SevenNet-l3i5 (machine-learned potential) predicts that Zr2TiSiO8 [Cmmm] has a cell volume per atom of 11.3 Å^3/atom.
DFT-r2SCAN predicts that Cu [Fm-3m] has a cell volume per atom of 11.5 Å^3/atom. In experiments on it, the volume is 11.79 Å³/atom (293 K, diffraction).
PBE+U gives CuCrF5 [Pnma] a cell volume per atom of 13.7 Å^3/atom.
SevenNet-0+D3(BJ) (machine-learned potential) predicts that MgSnO2 [P4mm] has a cell volume per atom of 16.1 Å^3/atom.
PET-OMAD-S (machine-learned potential) gives In3GaO6 [R3] ((0001) biaxial strain, ε = +2.4%) a cell volume per atom of 12.2 Å^3/atom.
rSCAN gives B32 lithium aluminide a cell volume per atom of 16.0 Å^3/atom.
LAK predicts that SnGeSi [Imm2] (+2% uniaxial deformation along [100]) has a cell volume per atom of 27.1 Å^3/atom.
DFT (LDA) predicts that hexagonal nickel(II) telluride has a cell volume per atom of 17.5 Å^3/atom. As measured, it has a volume of 18.15 Å³/atom (diffraction).
DFT-PBEsol predicts that Co2HfGa2 [I4/mmm] (+1% uniaxial deformation along [001]) has a cell volume per atom of 14.2 Å^3/atom.
MACE-MPA-0 (machine-learned potential) predicts that Ba2SbTaO6 [P4/mmm] has a cell volume per atom of 15.6 Å^3/atom.
DFT-r2SCAN predicts that Ta2NbSi6 [C222] ((001) biaxial strain, ε = +1.5%) has a cell volume per atom of 14.8 Å^3/atom.
PBE+D3 gives InGaAlSb3 [P3m1] a cell volume per atom of 31.8 Å^3/atom.
PET-OMAD-S (machine-learned potential) gives thallium bismuth selenide [R-3m] ((0001) biaxial strain, ε = +1.2%) a cell volume per atom of 28.8 Å^3/atom.
DFT-PBE gives 3C-silicon carbide [F-43m] a cell volume per atom of 10.5 Å^3/atom. In experiments on it, the volume is 10.35 Å³/atom (diffraction).
DFT-PBEsol gives TaNb2N3 [Cm] (-0.75% uniaxial strain along [010]) a cell volume per atom of 10.6 Å^3/atom.
DFT-PBEsol gives TiSi2-type RuAl2 (+1% uniaxial deformation along [100]) a cell volume per atom of 13.8 Å^3/atom.
PBE+D3(BJ) gives SiCO4 [Cmmm] (P = 2 GPa) a cell volume per atom of 7.5 Å^3/atom.
DFT (LDA) predicts that nickel disilicide [Fm-3m] (-2% uniaxial deformation along [111]) has a cell volume per atom of 12.7 Å^3/atom. In the lab, unstrained NiSi2 (Fm-3m) shows a volume of 13.17 Å³/atom (diffraction).
MACE-MPA-0 (machine-learned potential) predicts that Si3Sn [P-4m2] ((001) biaxial strain, ε = +1.6%) has a cell volume per atom of 24.3 Å^3/atom.
DFT-r2SCAN predicts that Nb2CN [P4/nmm] (-1.6% uniaxial deformation along [001]) has a cell volume per atom of 10.9 Å^3/atom.
GFN1-xTB (tight binding) gives trinickel silicide [Pm-3m] (P = 2.5 GPa) a cell volume per atom of 12.1 Å^3/atom.
DFT-PBE gives Mn5CoSiAs3 [Cmc21] a cell volume per atom of 13.4 Å^3/atom.
MACE-MPA-0 (machine-learned potential) predicts that SnGe2Se3 [P-3m1] ((0001) biaxial strain, ε = +1%) has a cell volume per atom of 24.4 Å^3/atom.
DFT-r2SCAN gives Ca3PbSe4 [Pmmm] a cell volume per atom of 27.1 Å^3/atom.